Calculated properties

PBEsol predicts that Sc5Co in C2/m (-1% equibiaxial strain in (001)) has a calculated band gap of 0.00 eV.
PET-MAD-S 1.6 (machine-learned potential) predicts that LaCuO3 in R-3c (uniaxially strained by +1% along [11-20]) has an energy relative to the unstrained cell of 0.507 meV/atom and a uniaxial stress, positive in tension of 1.476 GPa.
DD-r2SCANH gives C4H4O2 in P21 (at 2 GPa) a calculated band gap of 6.76 eV.
r2SCAN predicts that SrIr2In9 in P6/mmm has a volume of 24.5 Å³ per atom.
vdW-DF3-opt2 predicts that CdZn4Se3Te2 in Cm (+1.6% biaxial strain in the (001) plane, other dimensions held) has a calculated band gap of 0.45 eV.
SCAN predicts that ZrNb2Pt in Ama2 has a density of states within about 0.2 eV of the Fermi level of 0.579 states/eV per atom.
PBEsol gives NiCuO6 in R-3 an energy of formation of 0.19 eV per atom.
PBEsol predicts that Ca4PdSe6 in R-3c has an elastic constant C33 of 72.41 GPa, an elastic constant C44 of 7.72 GPa and a longitudinal speed of sound in a polycrystal of 3.463 km/s.
PBEsol predicts that brannerite-type ZnV2O6 in C2/m has a volume of 10.9 Å³ per atom. When ZnV2O6 (C2) is measured, the volume is 11.07 Å³/atom (diffraction).
r2SCAN predicts that Pt3Ni3Ge4 in Cm has a volume of 14.6 Å³ per atom.
PBEsol gives YMnFeSi2 in F222 (at 3 GPa) a volume of 14.5 Å³ per atom.
HSE06 gives body-centered cubic Ag3PO4 a calculated band gap of 1.80 eV.
BEEF-vdW predicts that HfNbTaTiC4 in P-1 (-2.4% biaxial strain in the (100) plane) has a density of states within about 0.4 eV of the Fermi level of 0.288 states/eV per atom.
HSE06+D3(BJ) gives C14H16Cu2N8S4 in P-1 (at 1 GPa) a calculated band gap of 2.14 eV.
HSE06 predicts that Rh5Pt in P-62m (keeping the Pd5Pt lattice) has a calculated band gap of 0.00 eV.
PBEsol predicts that Pb2FeNbO6 in Fm-3m (remark: not the ground state) has a volume of 12.6 Å³ per atom.
HSEsol gives C3H3BrN2S3 in P21/m a calculated smallest direct gap of 2.349 eV.
SCAN gives β-SnS in Cmcm (+1.6% uniaxial strain along [010]) an onset of strong absorption (10 per μm) of 1.487 eV, a reflectance at 589 nm of 49.39 %, a refractive index at 589 nm of 5.129, an extinction coefficient at 589 nm of 1.724, a refractive index at 193 nm of 1.260 and an extinction coefficient at 193 nm of 2.100. In the lab, unstrained SnS (orthorhombic) shows a refractive index of 3.6 (single crystal, infrared, extrapolated to zero wavelength, excluding lattice and free-carrier parts, infrared reflection).
PBEsol gives Sr2Pd4As3 in I-4m2 (-0.5% biaxial strain in the (001) plane) a density of states within about 0.2 eV of the Fermi level of 0.487 states/eV per atom, an energy relative to the unstrained cell of 0.544 meV/atom and a mean in-plane stress, positive in tension of -0.653 GPa.
PBEsol predicts that Ta3Cr4 in I4/mmm has an elastic constant C33 of 407.9 GPa, an elastic constant C44 of 61.68 GPa, a Poisson's ratio (Hill average) of 0.348, a longitudinal speed of sound in a polycrystal of 5.228 km/s, a transverse speed of sound in a polycrystal of 2.521 km/s and an elastic Debye temperature of 350.8 K.
SevenNet-0 (machine-learned potential) predicts that Ta4Sb2AsP in P-3m1 (remark: without LO-TO splitting) has a top optical phonon of 385 cm⁻¹.
PBEsol predicts that Fe5Ge2 in Ibam (-2% equibiaxial strain in (001)) has a volume of 11.7 Å³ per atom.
HSE06 predicts that Ti2Mo5 in C2/m has a calculated band gap of 0.00 eV.
HSE06 predicts that MgCdHg2S4 in R3m has a calculated smallest direct gap of 1.258 eV.